We ran vdW-DF-cx on rock-salt lutetium bismuthide(001) in Fm-3m (15.3 Å thick) and found that its E_vac − EF is 3.87 eV.
We ran PET-OMat-S+D3(BJ) (machine-learned potential) on Hg substituting for In in InGa3Se3S in P3m1 (1 in 4) and found that its ΔE_sub is 1.15 eV.
We ran PBEsol+D3 on As1 In3 P1 Sb1(010) in Cm (8.7 Å thick) (remark: doubtful: it includes the strain energy of another functional's geometry) and found that its surface energy γ is 0.66 J/m2.
We ran GGA-PBEsol on a neutral manganese antisite on the nickel site (MnNi) in half-Heusler NiMnSb (24-atom supercell, elemental reference states) (remark: doubtful) and found that its formation enthalpy is 0.78 eV.
We ran GGA-PBE on Ga substituting for Si (site 2 of 3) in Ge7Si3 in Cm (1 in 9) (remark: doubtful) and found that its ΔE_sub is 0.14 eV.
In experiments on bulk MgSiN2 (wurtzite-type superstructure, orthorhombic, Pna21), the band gap is 5.6 eV (powder, X-ray absorption and emission spectroscopy). When the (010) surface of orthorhombic MgSiN2 in Pna21 (9.7 Å film) is calculated with HSE06@PBE, the calculated energy band gap is 4.15 eV.
We ran GGA-PBE on Al4 As5 Ga1 in Imm2 (remark: doubtful) and found that its average electron effective mass is 0.33 mₑ.
When Ge substituting for In (5-fold site) in In2O3 in R3m (1 in 14) is calculated with r²SCAN, the lattice parameter a is 3.487 Å, the lattice parameter c is 18.79 Å, the doped-site bond distance d_avg, averaged over the 5 nearest neighbours is 1.860 Å and the ΔV/V (per-atom volumes) is -1.775 %.
When Ba1 C2 Mg1 O6(11-20) in R-3m (7.6 Å thick) is calculated with r²SCAN, the ionization potential is 6.73 eV.
When a two-dimensional crystal of Bi1 Sb1 Se1 Te2 is calculated with HSE, the calculated energy band gap is 1.13 eV.
When SiGe7 in P-43m is calculated with PET-OMat-S (machine-learned potential), the heat of formation is 0.01 eV atom⁻¹.
We ran r²SCAN on Pd1 Pt1 Si1(10-10) in P-62m (22.4 Å thick) and found that its E_vac − EF is 4.86 eV.
When Al4 As1 Ga1 P4(11-20) in R3m (3.9 Å thick) is calculated with HSE, the ionization potential is 6.39 eV.
We ran GGA-PBE on zinc silicon nitride(11-20) in R3m (9.3 Å thick) and found that its surface energy γ is 0.92 J/m2.
We ran PET-OMat-S (machine-learned potential) on Co2 Fe1 Zn1 in P4/mmm and found that its minimum optical phonon frequency ω_min at the Γ point (imaginary modes negative) is 179.1 cm-1.
When a two-dimensional crystal of Hf1 S1 Se1 in P3m1 (4L) is calculated with PBE0@PBE (remark: doubtful), the ionization potential is 6.47 eV.